Simulation summary

Fe2CoNi (space group P4mm) | MACE-MPA-0 (machine-learned potential) | wavenumber of the lowest-lying optical phonon at the Brillouin zone centre (negative if imaginary): 49.33 cm⁻¹
AuAg2Sb (space group P3m1) | RPBE (remark: doubtful) | Fermi-surface average of vF: 9.462 10⁵ m/s
Ag5NiSn2 (space group Pmm2), uniaxially strained by +1.6% along [001] | RPBE | mean atomic volume: 19.2 Å3/atom
Tl6NbAsSe8 (space group P-43m), biaxially strained by -3% in the (001) plane, cell otherwise fixed | HSE06@PBE | calculated energy gap: 1.10 eV
Ag3ClBr2 (space group P-3m1) | RPBE (remark: doubtful) | hole effective mass mh* harmonically averaged over directions: 0.731 m_0
ordered W0.75Mo0.25O3 (space group P4/mmm) | LAK (remark: doubtful: it includes the strain energy of another functional's geometry) | ΔHf: -2.26 eV/atom
HgCl (space group I4/mmm) | optB88-vdW | calculated direct gap Eg,dir: 2.591 eV
Si2CGe (space group R3m), uniaxial ε_[11-20] = +1.5%, ε⊥ = 0 | GFN1-xTB (tight binding) | calculated energy gap: 0.00 eV
ordered Hg0.5Zn0.5S0.5Te0.5 (space group P3m1) | Stillinger-Weber (force field) | wavenumber of the lowest-lying optical phonon at the Brillouin zone centre (negative if imaginary): 66.01 cm⁻¹
NaFeO2 (space group C2/m), (001) in-plane biaxial strain of -1% | AM05 | largest atomic spin magnetic moment: 3.578 μB | strain energy per atom: 1.801 meV atom⁻¹ | mean in-plane normal stress in the tension-positive convention: -2.905 GPa; vs measured: unstrained NaFeO2 (β, Pna21): ordered moment = 4.2 μB (for Fe, 290 K)
YTe (space group F-43m) | PET-OMAD-S (machine-learned potential) | Hill shear modulus: 24.20 GPa | Hill-averaged Young's modulus: 60.12 GPa | energy relative to the P-6m2 phase: 515.1 meV atom⁻¹
Ti3Co3GeSi2 (space group P-6) | GGA-PBEsol | ΔHf: -0.80 eV/atom
ordered Si0.5Sn0.5 (space group Fm-3m) | GFN1-xTB (tight binding) | energy relative to the Cm phase: -46.68 meV atom⁻¹
HfTi2O6 (space group C222) | SevenNet-l3i5 (machine-learned potential) | ΔHf: -3.10 eV/atom
NaBrF2 (space group R-3m) | GGA-PBEsol | CBM effective mass: 0.90 m_0
TaWSSe3 (space group P3m1), -2% uniaxial strain along [11-20] | PBE+D3(BJ) | mean atomic volume: 19.7 Å3/atom
MgCd2STe2 (space group Imm2), (100) in-plane biaxial strain of +3% | HSE06@PBE | calculated energy gap: 1.20 eV
La3YO6 (space group Pm), (001) in-plane biaxial strain of -1% | HSE06@PBE | calculated direct gap Eg,dir: 5.710 eV
ordered W0.5Mo0.5SSe (space group Pm) | PBE+D3(BJ) | a-axis lattice constant: 5.568 angstrom | b-axis lattice constant: 3.224 angstrom | unit cell dimension c: 6.497 angstrom | density: 7.488 g/cm3 | average distance from each atom to its closest neighbor: 2.442 angstrom | cell angle beta (conventional cell): 107.4 °
ZrSnS3Se (space group P3m1) | PBE+D3(BJ) | mean atomic volume: 22.9 Å3/atom
VMo3Ge4Si4 (space group Imm2), -1.2% biaxial strain in the (001) plane | GGA-PBE | a-axis lattice constant: 4.556 angstrom | b-axis lattice constant: 9.113 angstrom | unit cell dimension c: 8.133 angstrom | density: 7.295 g/cm3 | average distance from each atom to its closest neighbor: 2.611 angstrom | shortest Si–neighbor distance in the first coordination shell: 2.587 angstrom
Heusler Ni2MnIn | GGA-PBEsol (remark: doubtful: it includes the strain energy of another functional's geometry) | ΔHf: -0.06 eV/atom; vs measured: formation enthalpy = -97.99 kJ/mol (298 K, direct reaction calorimetry)
Al8As7Bi (space group Pmm2) | GGA-PBEsol (remark: doubtful) | CBM effective mass: 0.29 m_0
ordered InSe0.5S0.5, freestanding sheet | r2SCAN meta-GGA (remark: doubtful) | CBM depth below vacuum: 4.42 eV